- YThN₂ (P4/mmm): DFT (LDA) density of states within about 0.4 eV of the Fermi level 0.258 states/eV per atom, energy of mixing from ThN and YN in the Fm-3m structure 25.28 meV/atom
- HfGeSi₂N₄O₂ (P1): DFT-PBE density 4.707 g/cm³, mean distance to the nearest neighbour 1.742 Å, lattice constant a 5.182 Å, lattice constant b 5.527 Å, lattice constant c 5.530 Å, mean distance from Ge to its 4 nearest neighbours 1.829 Å
- Cs₂PtC₂ (P3̄m1): DFT-r2SCAN lattice constant a 5.703 Å, lattice constant c 5.213 Å, density 5.485 g/cm³, mean distance to the nearest neighbour 2.236 Å, shortest distance between two atoms 1.269 Å [measured: a = 5.63, c = 5.229 Å (diffraction)]
- InAuSb₂ (R3m), Sn(In) defect, sublattice concentration 1/7: LAK density of states within about 0.4 eV of the Fermi level 0.577 states/eV per atom
- Al₄As₃Sb (Cm), V(Al)⁰ defect (site 2 of 4), biaxial ε_∥ = +1.2%, (101̄0) plane in the ordered lattice's basis, cell size 32 atoms: DFT-PBE largest spin moment on one atom 0.390 μB
- m-GaTe, V(Ga)⁰ defect (site 1 of 3), Ga-rich limit, 36-atom supercell: PBE+D3 (remark: doubtful: it includes the strain energy of another functional's geometry) formation energy 1.67 eV
- InGaO₃ (R3̄), (0001) face, d_slab = 4.7 Å: DFT-PBEsol electron affinity 3.96 eV
- Sn₂S₃Se (Cm), 2D form, 1-layer-thick film: PBE+D3(BJ) (remark: doubtful) mean electron effective mass 0.36 electron masses
- In₃GaAs₄ (R3m), Al(Ga) defect, sublattice concentration 1/4: DFT-r2SCAN substitution energy -0.36 eV
- FeB-type HfSi, (100) face, d_slab = 10.3 Å: DFT-r2SCAN work function 2.71 eV
- ZrVP (Pnma), neutral vanadium on the P site, supercell size: 24 atoms, reference: pure elements: PET-MAD-S 1.6 (machine-learned potential) formation energy 4.56 eV
- CdHgSSe (P3m1), (112̄0) face, d_slab = 8.4 Å: SCAN calculated smallest direct gap 1.555 eV